Computed values

formula & symmetry & case & functional & remark & result & experiment \\
\hline
RbCuMnS$_2$ & I-4m2 & - & SevenNet-l3i5 (machine-learned potential) & - & cell volume per atom 22 A^3/atom & - \\
BaPbSn$_2$O$_6$ & P4/mmm & - & DFT (PBEsol) & - & Hill-averaged shear modulus G$_H$ 90.33 GPa; isotropic Young's modulus in the Voigt–Reuss–Hill (VRH) scheme 227.4 GPa; elastic tensor component C$_{11}$ 285.4 GPa; elastic tensor component C$_{12}$ 94.52 GPa; elastic tensor component C$_{13}$ 91.03 GPa & - \\
HfTiSi4 & Amm2 & - & DFT (PBE) & - & longest Hf–neighbour distance in the first coordination sphere 3.013 angstrom & - \\
In4P3As & Amm2 & - & r²SCAN+rVV10 & - & electron effective mass m* 0.07 mₑ & - \\
ordered Sn$_{0.5}$Si$_{0.5}$Pb$_4$ & Cm & - & DFT (PBEsol) & - & cell volume per atom 38 A^3/atom & - \\
ilmenite sodium metaantimonate & R-3 & - & CHGNet 0.3.0 (machine-learned potential) & - & cell volume per atom 14 A^3/atom & volume = 12.92 Å³/atom (diffraction) \\
BiSbSe$_4$ & P-6m2 & - & DFT (PBEsol) & - & theoretical density 6.985 g/cm3; ⟨d$_{NN}$⟩ 2.890 angstrom; a 3.907 angstrom; c 11.63 angstrom; average Se-site bond length (6 nearest neighbors) 3.021 angstrom & - \\
TiPtNi$_2$Si$_4$ & Pm & - & DFT (PBE) & - & density of states within about 0.2 eV of the Fermi energy 0.340 states/eV per atom & - \\
4H-carborundum & - & - & PBE+D4 & - & cell volume per atom 10 A^3/atom & SiC (R3m): volume = 10.35 Å³/atom (diffraction) \\
Ag$_3$Sn & P-6m2 & under an applied pressure of 7.5 GPa & WC & - & calculated bandgap 0.0 eV & Ag3Sn (Pmmn) at ambient pressure: band gap = 0 eV (a metal, no gap) \\
ordered Ta$_{1.5}$Nb$_{0.5}$O$_5$ & Amm2 & uniaxially strained by +0.5% along [100] & DFT (PBE) & - & electron effective mass m* 0.86 mₑ & - \\
NiAs-type MoN & P63/mmc & -4.5% uniaxial strain along [0001] & DFT (PBE) & - & cell volume per atom 10 A^3/atom & unstrained MoN (P63mc): volume = 10.01 Å³/atom (diffraction) \\
dhcp palladium & P6$_3$/mmc & initial space group P63/mmc & LDA (VWN) & doubtful: it includes the strain energy of another functional's geometry & energy relative to fcc 13.29 meV/atom & - \\
titanium(IV) oxide-B & - & - & hybrid DFT (HSE06) & - & calculated bandgap 4.3 eV & band gap = 3.0 eV (TiO2 (B), n-type) \\
LaFe$_3$Si$_2$ & P6/mmm & (0001) biaxial strain, ε = +2.4% & rSCAN & doubtful & E$_{strained}$ − E$_{unstrained}$ 9.154 meV/atom & - \\
ZnSnSSe & P3m1 & - & DFT (PBE) & doubtful: it relaxed to a cell whose proportions differ from the given one's by over 8% & electron effective mass m* 0.18 mₑ & - \\